Computed values

Q: What does PBE+D3(BJ) give for Cd2PCl in R3m?
A: The lowest zone-center optical phonon frequency (negative if imaginary) is 30.99 1/cm.

Task: estimate the DFT (LDA) result for La2FeAlO6 in P4/mmm.
Answer: atomic volume 10.6 Å³/atom

In experiments on CsCl (Pm-3m), the highest zone-centre phonon is 101 cm⁻¹ (film, far-infrared transmission).
Q: What does DFT-PBEsol give for rocksalt caesium chloride (remark: without LO-TO splitting)?
A: The highest phonon wavenumber at q = 0 (without LO–TO splitting) is 99 1/cm.

As measured, unstrained Cu3Sn (Cmcm) has a band gap of 0 eV (metallic, no gap).
Q: What does DFT-PBEsol give for Cu3Sn in P63/mmc (+1.5% uniaxial strain along [1-100])?
A: The calculated band-gap energy is 0.00 eV.

Q: What does MACE-MPA-0 (machine-learned potential) give for SnGeSSe in Pmc21 (remark: doubtful: it includes the strain energy of another functional's geometry)?
A: The formation energy from the elements is -0.32 eV atom⁻¹.

Task: estimate the PET-OMat-S (machine-learned potential) result for In3ScAl2N6 in P31m (remark: without LO-TO splitting).
Answer: highest phonon wavenumber at q = 0 (without LO–TO splitting) 670 1/cm

Q: What does DFT-PBE give for Ca2RuSnO6 in P4/mmm?
A: The magnetic moment per atom is 0.19 μ_B/atom.

Q: What does GW (G₀W₀@PBE) give for GaY3N4 in P3m1?
A: The calculated band-gap energy is 1.48 eV.

Task: estimate the DFT-HSE06 result for Ge5Si3 in P3m1.
Answer: calculated Eg^dir 0.966 eV

Task: estimate the Stillinger-Weber (force field) result for CdHg2Zn5S8 in Pm.
Answer: atomic volume 21.7 Å³/atom

Task: estimate the DFT-r2SCAN result for Si4C3Ge in P-4m2.
Answer: lattice parameter a 3.225 Å, cell parameter along the c axis 9.526 Å, ρ 3.703 g/cm^3 and mean NN distance 1.964 Å

Q: What does DFT-PBEsol give for MgZnTe2 in R3m (remark: without LO-TO splitting)?
A: The highest phonon wavenumber at q = 0 (without LO–TO splitting) is 265 1/cm.